DFT results

## LiGdW2O8 (space group I-4)
DFT (r2SCAN) results
volume: 12.5 Å³/atom

## WBe2 (space group Fd-3m)
DFT (r2SCAN) results
volume: 10.4 Å³/atom

## hafnium silicate (HfSiO4) (space group I41/amd)
r2SCAN0 results
volume: 10.6 Å³/atom
experiment: volume = 10.73 Å³/atom (diffraction)

## Tl2CuMoF6 (space group Fm-3m)
hybrid DFT (HSE06) results
volume: 16.2 Å³/atom

## CsNaCoI4 (space group P21)
r2SCAN+rVV10 results
volume: 39.8 Å³/atom

## PdPtS2 (space group Pmmm), no spin
DFT (r2SCAN) results
volume: 18.8 Å³/atom

## Rh2Ga (space group I4/mmm)
DFT-PBE results
volume: 14.1 Å³/atom

## CsK4CuO3 (space group P4/mmm), no spin
DFT (r2SCAN) results
volume: 22.4 Å³/atom

## lithium pyroarsenate (Li4As2O7) (space group C2)
DFT (r2SCAN) results
volume: 12.9 Å³/atom

## NaHgSb (space group P63/mmc)
DFT-PBE results
volume: 30.6 Å³/atom

## Co12Zn4C3 (space group P4/mmm)
DFT (r2SCAN) results
volume: 10.6 Å³/atom

## MgGeO2(OH)2 (space group P21/c)
DFT (r2SCAN) results
volume: 7.7 Å³/atom

## HfIr3Si2 (space group P-3m1)
DFT (r2SCAN) results
volume: 14.9 Å³/atom

## RbTlBr3 (space group P-1)
r2SCAN+rVV10 results
volume: 32.8 Å³/atom

## Rb2CuZn3Sb4 (space group P42/mcm)
r2SCAN+rVV10 results
volume: 27.2 Å³/atom

## Ca3Pt2Au2 (space group R3)
DFT (r2SCAN) results
volume: 21.7 Å³/atom